With HSE, we obtain for Y2Se2S (space group P21/m) a computed band gap of 2.13 eV.
With HSE, we obtain for TlSbSe2 (space group P21/m) a computed band gap of 1.02 eV. When TlSbSe2 (monoclinic, P21) is measured, the band gap is 0.82 eV (single crystal).
Calculations on Be1 O2 Sr1 (space group Cmce, orthorhombic) with HSE yield a computed band gap of 6.09 eV.
Calculations on H6 Lu1 Ni2 (space group P6/mmm, hexagonal) with r²SCAN yield a computed band gap of 0.00 eV.
With HSE, we obtain for Ag1 Na2 Sb1 (space group Cmcm, orthorhombic) a computed band gap of 1.08 eV.
Calculations on NiPtO3 (space group R-3) with GGA-PBE yield a computed band gap of 1.04 eV.
Calculations on Cr2 O5 Ti1 (space group C2/c, monoclinic) with HSE yield a computed band gap of 3.18 eV.
With HSE, we obtain for Ba3 N1 S1 (space group C2/m, monoclinic) a computed band gap of 0.00 eV.
With r²SCAN, we obtain for Ga2 Ir2 Li1 Nb2 (space group P-4m2, tetragonal) a computed band gap of 0.00 eV.
With HSE, we obtain for F6 Pb1 Pd1 (space group R-3, rhombohedral) a computed band gap of 3.45 eV.
With r²SCAN, we obtain for K1 Ni4 Se4 (space group Cmmm, orthorhombic) a computed band gap of 0.00 eV.
Calculations on Cr1 Mn2 Na1 O6 (space group C2/c, monoclinic) with GGA-PBEsol yield a computed band gap of 0.79 eV.
With HSE, we obtain for KAg2Br3 (space group P-4m2) a computed band gap of 3.03 eV.
Calculations on B3 Ir1 Ta3 (space group Cmcm, orthorhombic) with GGA-PBE yield a computed band gap of 0.00 eV.
Calculations on As2 Be2 O7 (space group P-31m, trigonal) with HSE yield a computed band gap of 3.58 eV.
With HSE, we obtain for TlLuS2 (space group R-3m) a computed band gap of 1.75 eV.
Calculations on cubic barium difluoride with PBE0 yield a computed band gap of 9.51 eV. When it is measured, the band gap is 10.6 eV.
With r²SCAN, we obtain for H6 Mg2 Ru1 (space group Fm-3m, cubic) a computed band gap of 3.51 eV.
With PBE0, we obtain for Ba2 Hf2 O7 Sr1 (space group I4/mmm, tetragonal) a computed band gap of 5.93 eV.
Calculations on Ca1 F6 Sr2 (space group P-3m1, trigonal) with DD-r2SCANH with spin-orbit coupling yield a computed band gap of 12.19 eV.
Calculations on Cs2 F6 Hg1 Pd1 (space group P4/mmm, tetragonal) with r²SCAN yield a computed band gap of 1.47 eV.
Calculations on La2 Pt1 Si3 (space group P6/mmm, hexagonal) with r²SCAN yield a computed band gap of 0.00 eV.
With HSE, we obtain for CsAgCl2 (space group P3121) a computed band gap of 3.81 eV. Experiment gives CsAgCl2 (Cmcm) an optical gap of 4.17 eV (powder, UV-vis spectrum).
With GGA-PBE, we obtain for Cs2ZnSn4 (space group C2) a computed band gap of 0.88 eV.
With PBE0, we obtain for KPbF3 (space group R-3) a computed band gap of 6.23 eV.
With HSE, we obtain for Mo1 O6 Rb1 Ta1 (space group Ima2, orthorhombic) a computed band gap of 4.10 eV.
Calculations on BeSiF6 (space group R-3) with HSE yield a computed band gap of 10.92 eV.
Calculations on Al1 Cl1 Se1 (space group Pnnm, orthorhombic) with HSE yield a computed band gap of 4.68 eV.
Calculations on Cu2 Mo1 O5 (space group Cm, monoclinic) with HSE yield a computed band gap of 2.98 eV.
With r2SCAN+U, we obtain for Fe1 Ir2 O6 Pd1 (space group Cmmm, orthorhombic) a computed band gap of 0.00 eV.
With r2SCAN+rVV10, we obtain for Si2O3(OH)2·3H2O (space group P1, triclinic) a computed band gap of 6.08 eV.
With r2SCAN+U, we obtain for Co1 O6 Pt1 Rh2 (space group R3, rhombohedral) a computed band gap of 1.14 eV.